Calculated properties

| Compound | Symmetry | Case | measured | Method | Result |
|---|---|---|---|---|---|
| D019 Fe3Ga | P63/mmc | - | Fe3Ga (Fm-3m): ordered moment = 2.5 μB (for Fe) | TM | density of states within about 0.2 eV of the Fermi energy 0.587 states/eV per atom; spin polarisation near the Fermi level -27.57 %; maximum local spin moment 2.241 μ_B |
| SmFe2C2 | I4/mmm, no. 139 | - | - | WC | density of states within about 0.2 eV of the Fermi energy 1.802 states/eV per atom; spin polarisation near the Fermi level 67.02 %; maximum local spin moment 5.431 μ_B |
| B2 zinc(II) oxide | - | - | - | r²SCAN | density of states within about 0.2 eV of the Fermi energy 0.043 states/eV per atom |
| InAl3N2P2 | Cmm2, no. 35 | on the lattice of InAl3N2As2 | - | PBEsol | density of states within about 0.2 eV of the Fermi energy 0.207 states/eV per atom |